Calculated properties

## KV4Ni3O12 (R-3)
r2SCAN meta-GGA results
net spin moment: 0.15 μB/atom

## Heusler Ni2MnSn
BLYP results
net spin moment: 0.98 μB/atom
experiment: saturation moment per atom = 1.002 μB (low-temperature magnetization)

## hexagonal N2 O2 V1 Y2 (No. 187), at 2.5 GPa
HSE06 hybrid DFT results
net spin moment: 0.14 μB/atom

## CoNiAl2 (P2/m), +1.5% biaxial strain in the (010) plane, other dimensions held
DFT (PBEsol) results
net spin moment: 0.19 μB/atom